First-principles data

| Compound | Space group | System | Method | Volume [Å³/atom] | experiment |
|---|---|---|---|---|---|
| Sn$_2$Ge$_2$S$_4$Se$_3$Te | P3m1 | SL with (m, n) = (2, 2) | PBE+D3(BJ) | 22.7 | - |
| Rh | Fm-3m | - | PET-OMAD-S (machine-learned potential) | 13.5 | volume = 13.75 Å³/atom (diffraction) |